Simulation summary

[DFT-HSE06] orthorhombic PtSnS [Pca2_1, #29]: computed Eg (direct) = 1.25 eV, mass per unit volume = 9.98 g/cm^3, decomposition energy ΔEd (compound minus competing phases) = -89 meV/atom [observed: PtSnS (orthorhombic): density 10.06 g/cm³ (X-ray density)]
[r2SCAN+rVV10] orthorhombic CaZn(AsO4)(OH) (calcium zinc arsenate hydroxide) [P2_12_12_1, #19]: computed Eg (direct) = 3.44 eV
[DFT-r2SCAN] rhombohedral AgNbO3 (silver niobate) [R3c, #161]: computed Eg (direct) = 2.51 eV [observed: AgNbO3 (Pbcm): optical gap 2.8 eV (roughly, at an unstated temperature, by optical absorption, on a polycrystal)]
[DFT-HSE06] monoclinic CsNb2O5(OH) [Cc, #9]: computed Eg (direct) = 4.83 eV
[DFT-HSE06] KTlTe3 [Cc]: computed Eg (direct) = 1.74 eV
[DFT-HSE06] Ba5Hf3Sb2O15 [Cmcm]: computed Eg (direct) = 3.36 eV
[DFT-HSE06] SD-Li2PO2N: computed Eg (direct) = 7.60 eV, mass per unit volume = 2.64 g/cm^3, decomposition energy ΔEd (compound minus competing phases) = -7 meV/atom
[DFT-r2SCAN] Sr2TiO4 [P4/mmm]: computed Eg (direct) = 2.47 eV